Calculated properties

## Ta2O5 (tantalum pentoxide) (space group Cmmm, No. 65), Sn_Ta, 25% Sn
vdW-DF2 results
calculated largest Eg near the Fermi energy: 2.562 eV
calculated HOMO-LUMO gap: 0.000 eV
observed: undoped Ta2O5 (phase not stated): band gap = 4.0 eV

## TeS2 (tellurium disulfide) (space group C2, No. 5), 2D sheet, 4 layers
r2SCAN+D3(BJ) results
hole conductivity effective mass (directional harmonic mean): 0.516 m_0

## ordered Sn0.25Si0.75 (space group Cm, No. 8)
r2SCAN+rVV10 results
calculated largest Eg near the Fermi energy: 0.314 eV
calculated HOMO-LUMO gap: 0.314 eV

## Cs4TlBi3 (space group Pmm2), neutral Bi vacancy (site 2 of 3), 32-atom cell
r2SCAN results
average outward displacement of the defect's nearest neighbors: -0.289 Å
largest atomic shift in the host crystal: 0.290 Å

## Ba4Ag4ZnCoO4Se4 (space group Cmmm, No. 65)
SevenNet-l3i5 (machine-learned potential) results
atomic volume: 20.5 Å3/atom

## LaIrAl2 (space group R3m, No. 160), (11-20) facet, 8.7 Å film
vdW-DF3-opt2 results
density of states within about 0.2 eV of the Fermi energy: 0.556 states/eV per atom

## Tl4InBr5 (space group I4/m, No. 87), (110) facet, 7.3 Å film
PBEsol results
EA: 2.81 eV

## MgCu2SiSe4 (space group Pmn21), C substituting for Si, 1 in 4
PBEsol results
ΔE_sub: 3.79 eV

## Zr4IrPt7Ag4 (space group C2), far pair
MS-B86bl results
remark: doubtful: it includes the strain energy of another functional's geometry
pair binding energy (negative = bound): 0.052 eV

## Ba2Zn4In3Sn (space group P-4m2, No. 115), Li_Zn (site 2 of 3), 1 in 16
WC results
remark: doubtful: it includes the strain energy of another functional's geometry
ΔE_sub: -0.25 eV

## La5Ru2Sn (space group Fmmm), Y substituting for La (4-fold site), 1 in 20
optB88-vdW results
density of states within about 0.4 eV of the Fermi energy: 0.869 states/eV per atom

## MgSc2Pt2 (space group P4/mbm, No. 127), (100) facet, 3.7 Å film
PET-OMAD-S (machine-learned potential) results
E_surf: 1.47 J/m^2

## Cs3TlK4S4 (space group Pm, No. 6)
HSE06 results
calculated energy gap: 3.05 eV

## Zr2GaC (space group R-3m, No. 166)
r2SCAN results
formation energy per atom: -0.86 eV/atom

## Cu3Al4 (space group R3m), (11-20) surface, 4.1 Å film
LDA results
remark: doubtful: the cells may differ in a second way, such as a distortion that only some of them made, so their differences needn't come from the stated change
work function Φ: 4.60 eV

## Ag2NiO2 (space group R-3m)
PBEsol results
cell parameter a: 2.861 Å
length of lattice vector c: 24.80 Å
observed: a = 2.919, c = 24.031 Å (layered rhombohedral, powder, X-ray diffraction)